First-principles data

Calculations on Ba2AuSb in Fm-3m (+4.5% biaxial strain in the (001) plane) with HSE06 yield a calculated direct band gap of 1.292 eV.
Calculations on AlIn3GeO8 in Cm with r²SCAN yield a calculated direct band gap of 2.131 eV.
Calculations on CaGa2S3Se in P1 with r2SCANh yield a calculated direct band gap of 4.049 eV.
Calculations on BeZn$_{3}$Se$_{4}$ in Pm (+0.8% (010) biaxial strain) with PBEsol yield a calculated direct band gap of 1.644 eV.
Calculations on GeBiF$_{5}$ in C2/c with HSE06 yield a calculated direct band gap of 4.175 eV.
Calculations on chalcopyrite CdGeP2 in I-42d (+0.5% biaxial strain in the (001) plane) with HSE06 yield a calculated direct band gap of 1.626 eV, a ΔE vs. the undeformed cell of 0.356 meV per atom and a ⟨σ$_{∥}$⟩ (tension positive) of 0.505 GPa. Measurements on unstrained CdGeP2 (chalcopyrite, I-42d) find a band gap of 1.8 eV (298 K).
With GLLB-SC, we obtain for ScAlN$_{2}$ in P-4m2 a calculated direct band gap of 5.186 eV.
Calculations on KBaAs in P6$_{3}$/mmc with optPBE-vdW yield a calculated direct band gap of 0.559 eV.
Calculations on HfTiSe$_{4}$ in P2/m with r²SCAN (remark: doubtful: the gap is so narrow that the bands may be crossed or inverted) yield a calculated direct band gap of 0.215 eV.
Calculations on Al8P4As3Sb in P3m1 with HLE17 yield a calculated direct band gap of 1.171 eV.
Calculations on Cd3MgS3Te in P3m1 with SCAN+rVV10 yield a calculated direct band gap of 0.453 eV.
Calculations on Zn$_{2}$In$_{3}$GaO$_{8}$ in R-3m with PBEsol yield a calculated direct band gap of 1.437 eV.
Calculations on NaLaAuAs in F-43m with HSE06 yield a calculated direct band gap of 0.900 eV.
With HSE06, we obtain for InAl$_{2}$NP$_{2}$ in I-4m2 ([100], [001] shear strain component = +2.25%) a calculated direct band gap of 1.057 eV.
Calculations on strontium pyrotantalate in Cmcm ([100], [001] shear strain component = +1.12%) with HSE06 yield a calculated direct band gap of 4.420 eV. Experiment gives unstrained Sr2Ta2O7 (Cmcm) a band gap of 4.6 eV (powder).
Calculations on Li$_{4}$OBr$_{2}$ in I4/mmm with LDA yield a calculated direct band gap of 4.571 eV.
With HSE06, we obtain for ZnGa$_{2}$GeN$_{4}$ in I-42m (+3% (001) biaxial strain) a calculated direct band gap of 2.686 eV. In experiments on unstrained ZnGa2GeN4 (alloy, P63mc), the band gap is 3.02 eV.
Calculations on half-Heusler LiMgSb (using the LiMgBi cell parameters) with GLLB-SC yield a calculated direct band gap of 2.817 eV.
With DSH, we obtain for In3Ga4P6As in R3m a calculated direct band gap of 1.636 eV.
With LDA, we obtain for MgZn$_{3}$S$_{4}$ in P-43m a calculated direct band gap of 2.331 eV. When Zn0.75Mg0.25S (alloy, P63mc) is measured, the band gap is 3.95 eV (film, 300 K, optical transmission).
With HSE06, we obtain for rhombohedral boron nitride (-1.5% (0001) biaxial strain) a calculated direct band gap of 6.239 eV. Measurements on BN (hexagonal (h-BN), P63/mmc) find a smallest direct gap of 6.4 eV (film, 300 K, photocurrent spectroscopy).
Calculations on CsKNa$_{2}$Te$_{2}$ in P4mm with HSE06 yield a calculated direct band gap of 2.717 eV and a hole effective mass (harmonic mean over directions) of 0.976 m_e.
With LAK, we obtain for Al4P3Sb in Amm2 a calculated direct band gap of 1.129 eV.
With PBEsol, we obtain for ScInZnSe3 in Cmcm (+2% biaxial strain in the (010) plane, other dimensions held) a calculated direct band gap of 1.114 eV.